Calculated properties

At the HSE level, cubic In4Li4Na12GeTe12 in I23, cubic shows a net magnetization of 0.0 μ_B/atom.
According to r2SCAN+rVV10, HgGeSe in P21/m has a net magnetization of 0.0 μ_B/atom.
According to GGA-PBEsol, tetragonal Nb5P3 in I4/mcm, tetragonal has a net magnetization of 0.0 μ_B/atom.
According to r²SCAN, cubic Ga4MgTlO8 in F-43m, cubic has a net magnetization of 0.0 μ_B/atom.
According to r²SCAN, monoclinic Si5As2 in C2/m, monoclinic has a net magnetization of 0.0 μ_B/atom.
At the r²SCAN level, cubic RuP3 in Im-3, cubic shows a net magnetization of 0.0 μ_B/atom.
According to r2SCAN+U, orthorhombic TiCdCs2O4 in Pca21, orthorhombic has a net magnetization of 0.0 μ_B/atom.
At the r2SCAN+rVV10 level, (ClF4)(BF4) in Amm2 shows a net magnetization of 0.0 μ_B/atom.
According to r²SCAN, tetragonal InBaO in P4/mmm, tetragonal has a net magnetization of 0.0 μ_B/atom.
At the GGA-PBEsol level, orthorhombic CrTaB2 in Amm2, orthorhombic shows a net magnetization of 0.0 μ_B/atom.
According to r²SCAN, tetragonal Bi8SiF6 in I4mm, tetragonal has a net magnetization of 0.0 μ_B/atom.
According to r²SCAN, cubic ZnOs2Ti in Fm-3m, cubic has a net magnetization of 0.0 μ_B/atom.
At the r²SCAN level, monoclinic La6B6O18 in Pm, monoclinic shows a net magnetization of 0.0 μ_B/atom.
According to r²SCAN, CaLa2Y in R-3m has a net magnetization of 0.0 μ_B/atom.
At the r²SCAN level, rhombohedral Al3V8B11O33 in R32, rhombohedral (remark: the magnetic order is undecided) shows a net magnetization of 0.3 μ_B/atom.
According to r2SCAN+U, monoclinic FeCu3Lu2O6 in C2/m, monoclinic has a net magnetization of 0.0 μ_B/atom.
At the r²SCAN level, cubic PtMnSi in F-43m, cubic shows a net magnetization of 1.2 μ_B/atom. Measurements on PtMnSi (Pnma) find a saturation moment per atom of 0.9667 μB (powder, in a saturating field, 1.8 K, SQUID magnetometry).
According to r2SCAN+rVV10, trigonal ordered W0.75Mo0.25BSe2.75S0.25 in P-3m1, trigonal has a net magnetization of 0.0 μ_B/atom.
At the r2SCAN+D4 level, hexagonal ThS2 in P63/mmc, hexagonal shows a net magnetization of 0.0 μ_B/atom.
According to r2SCAN+rVV10, IrSi2 in P4/mmm has a net magnetization of 0.1 μ_B/atom.
According to r2SCAN+rVV10, BeSiTe2 in R3m has a net magnetization of 0.0 μ_B/atom.
At the r2SCANh level, monoclinic V2O5 in P21/c, monoclinic shows a net magnetization of 0.0 μ_B/atom.
At the rev-vdW-DF2 level, NbSe5 in Cmcm shows a net magnetization of 0.0 μ_B/atom.
At the r²SCAN level, tetragonal Pd7S8 in P-4, tetragonal shows a net magnetization of 0.0 μ_B/atom.